germanium diselenide (space group I-42d, #122), under biaxial strain of +2.4% in the (001) plane
functional: HSE06
volume: 29 Å³ per atom

Al3B3Sb4As2 (space group P3m1, #156)
functional: SG4
volume: 21 Å³ per atom

BiAlO3 (space group P21/m)
functional: GAM
volume: 14 Å³ per atom

ZnIn2SnAs4 (space group I-42m, #121)
functional: PBEsol0
volume: 26 Å³ per atom

oxygen (space group P4_12_12, #92), at 4 GPa
functional: rVV10
volume: 13 Å³ per atom

Hf5Pd2 (space group I4/mmm, #139)
functional: r2SCAN
volume: 20 Å³ per atom

Y2Mn3CoGe4 (space group P-4m2, #115)
functional: PET-OMat-S (machine-learned potential)
volume: 17 Å³ per atom

IrAg (space group Pm-3m, #221)
functional: PBEsol
volume: 15 Å³ per atom

lithium cyanamide (space group I4/mmm, #139), under biaxial strain of -1% in the (001) plane
functional: r2SCAN
volume: 12 Å³ per atom
lab value: unstrained Li2CN2 (I4/mmm): volume 11.78 Å³/atom (diffraction)

Cd3Pb2Se4Te (space group R3m, #160)
functional: r²SCAN+rVV10
volume: 33 Å³ per atom

RbSrCl3 (space group P4/mbm, #127)
functional: r2SCAN
volume: 34 Å³ per atom

Sn4Mg2S3Se3 (space group C2/m, #12), at 6 GPa
functional: r2SCAN
volume: 22 Å³ per atom

TaNb3Ni8Cu4 (space group Fmm2, #42), at 10 GPa
functional: PBEsol
volume: 12 Å³ per atom

α-quartz germanium dioxide
functional: HSE06
volume: 14 Å³ per atom
lab value: volume 13.53 Å³/atom (diffraction)

CHI3 (space group P6_3, #173), at 8 GPa
functional: r²SCAN+D3(BJ)
volume: 22 Å³ per atom

CsNaHgBi (space group R3m, #160)
functional: r²SCAN+D4
volume: 41 Å³ per atom

KIBr2 (space group R-3m, #166)
functional: r2SCAN
volume: 49 Å³ per atom

Ru3Ir4 (space group I4/mmm)
functional: PBEsol
volume: 14 Å³ per atom

Ta8Ru3Mg (space group P4/mmm)
functional: PBEsol
volume: 17 Å³ per atom

Ba2ZnAl (space group Imm2), -2.25% biaxial strain in the (100) plane
functional: PBEsol
volume: 30 Å³ per atom

cobalt phosphoselenide (space group P2_1/c, #14), at 6 GPa
functional: r2SCAN
volume: 14 Å³ per atom

Nb2O5 (space group Pnma)
functional: MACE-MPA-0 (machine-learned potential)
volume: 15 Å³ per atom
lab value: Nb2O5 (C2/c): volume 11.91 Å³/atom (diffraction)

Ga4AlN2As3 (space group Imm2, #44)
functional: r2SCAN
volume: 17 Å³ per atom

tin monosulfide (space group P2_1/m, #11)
functional: r²SCAN+rVV10
volume: 24 Å³ per atom
lab value: SnS (Pnma): volume 24.54 Å³/atom (diffraction)

MgLa2Cu3Al4 (space group P-4m2, #115)
functional: r2SCAN
volume: 20 Å³ per atom

Cu6CAs2 (space group P-31m, #162), at 10 GPa
functional: PBEsol
volume: 12 Å³ per atom

Mn4NbPtC2 (space group Immm)
functional: MACE-MPA-0 (machine-learned potential)
volume: 11 Å³ per atom

FeCo3Pt4Ni6 (space group Pm, #6)
functional: HSE06
remark: doubtful: the cell isn't fully relaxed
volume: 13 Å³ per atom

IrPtNiSi3 (space group Pmm2)
functional: PBEsol
volume: 14 Å³ per atom

CoAg (space group R-3m, #166), under biaxial strain of -0.8% in the (0001) plane
functional: SevenNet-0 (machine-learned potential)
volume: 14 Å³ per atom

Ta3Au2 (space group I4/mmm, #139)
functional: PBEsol
volume: 17 Å³ per atom

C4Cl6Ge2O4Ru (space group P2_1/c, #14)
functional: PET-OMat-S+D3(BJ) (machine-learned potential)
volume: 22 Å³ per atom
lab value: volume 22.58 Å³/atom (diffraction)